Calculated properties

Cd2PCl in R3m, S substituting for Cl, under +2.4% of biaxial strain in the (0001) plane (on the ordered crystal's own axes), 1 in 7; PBEsol (remark: doubtful); cell length c 20.13 Å; per-atom volume change ΔV/V_0 0.173 %
SnC2Si5 in Cm; LDA; V/N 14.7 Å^3/atom
InGa3PAs2Sb in Pmm2; PBEsol; V/N 24.7 Å^3/atom
monoclinic Pb7Ba3Ge2 in C2/m; r²SCAN; average distance d_avg from Pb to the 12 nearest atoms 3.571 Å; average distance d_avg from Ge to the 12 nearest atoms 3.579 Å
orthorhombic BAlAsSb in Pmm2, Va_As× center, 32-atom supercell; PBEsol; DOS within ~0.4 eV of E_F 0.119 states/eV per atom
infinite-layer CuCaO2, Na_Ca center, sublattice concentration 1/8; PBE (remark: doubtful: it includes the strain energy of another functional's geometry); energy of substitution 3.80 eV
rhombohedral BiSbSeTe2 in R3m, sheet, N = 2 layers; RPBE+D3 (remark: doubtful); IP 4.95 eV
zinc-blende SiGe (1 1 0) in F-43m, d_slab = 5.9 Å, hydrogen termination; r²SCAN; slab thickness between the outermost non-H nuclei 3.868 Å; minimum pair distance r_min (H atoms omitted) 2.384 Å
monoclinic Ga2In4Se5S in Cm; PBE+D3(BJ); mean interlayer distance 8.135 Å
tetragonal CoLaSi in P4/nmm; PBEsol; DOS within ~0.2 eV of E_F 0.508 states/eV per atom; spin polarization near the Fermi level 36.65 %; largest atomic spin magnetic moment 0.360 μB
strontium fluoride, (110) film, approximately 8 Å thick, with Pb on the outermost Sr sites; PBEsol; theoretical minimum direct energy gap 5.183 eV
tetragonal Pb2SSe (1 1 0) in P4/mmm, 6.0 Å thick film; HSE06@PBE; theoretical minimum direct energy gap 2.075 eV [observed: bulk PbS0.5Se0.5 (alloy, Fm-3m): band gap = 0.33 eV (300 K)]
tetragonal Hg2Mg (1 0 1) in I4/mmm, 10.5 Å thick film; PBE+D3(BJ); workfunction 4.14 eV
tetragonal sodium iron arsenide in P4/nmm; r2SCAN+rVV10; DOS within ~0.4 eV of E_F 0.522 states/eV per atom
hexagonal Mn3Cd2O8 in P63mc; MACE-MPA-0 (machine-learned potential); elastic tensor component C44 20.06 GPa
trigonal SnMo2TaSe3S5 in P3m1; PBE+D3(BJ); heat of formation -0.68 eV per atom
orthorhombic W2Ta (0 0 1) in Fmmm, 20.3 Å thick film; MACE-MPA-0 (machine-learned potential); surface energy per unit area 3.38 J m⁻²
tetragonal Zr2HfN3 in I4/mmm; PET-OMat-S (machine-learned potential); VRH shear modulus G 130.3 GPa; Young's modulus (Voigt–Reuss–Hill average) 331.1 GPa; elastic tensor component C11 413.8 GPa; elastic tensor component C12 201.9 GPa; elastic tensor component C13 117.5 GPa; elastic tensor component C33 461.3 GPa
orthorhombic Mo2W2Nb (0 1 0) in Fmm2, 6.7 Å thick film; PBEsol; mean nearest-neighbor separation 2.685 Å; film thickness measured between the outermost atomic centers 4.648 Å; minimum interatomic distance 2.658 Å
monoclinic AlGa3N2AsP in Cm; LDA; mixing enthalpy with respect to Cmm2 Ga3AlN2P2 and Cmm2 Ga3AlN2As2 4.540 meV atom⁻¹
PbGe in F-43m, (110) surface, 11.4 Å film; PBE; workfunction 4.32 eV
hexagonal molybdenum disilicide, W_Mo center, sublattice concentration 1/9; PW91; theoretical E_LUMO − E_HOMO 0.000 eV
SrAlSi in P-6m2, Bi substituting for Si, 1 in 8; PBEsol; DOS within ~0.4 eV of E_F 0.423 states/eV per atom
epsilon-tricopper antimonide (1 0 0) in Pmmn, 6.4 Å thick film; r²SCAN; workfunction 4.55 eV